HSE06@PBE gives an ultrathin sheet of CdPSe$_3$ a calculated band gap of 2.39 eV.
PBE0 gives Hf2TiO6 (space group Immm) a calculated band gap of 4.03 eV.
LDA gives NaPF$_6$ (space group Fm$\bar{3}$m, #225) a calculated band gap of 7.28 eV.
PBE gives PtPdNi$_2$Si$_4$ (space group Pm, #6) (biaxially strained by -2% in the (001) plane) a calculated band gap of 0.00 eV.
HSE06@PBE gives Al2SeS (space group P-6m2) a calculated band gap of 1.91 eV.
In the lab, In0.5Ga0.5P (alloy, F-43m) shows a band gap of 1.9 eV (295 K). MS2 predicts that ordered In$_{0.5}$Ga$_{0.5}$P (space group P3m1, #156) has a calculated band gap of 1.32 eV.
HSE06@PBE gives Sn$_2$SbNbO$_6$ (space group Pmm2, #25) a calculated band gap of 1.80 eV.
PBE0@PBE gives InAl2N3 (space group Cm) (-2.4% biaxial strain in the (010) plane) a calculated band gap of 3.77 eV.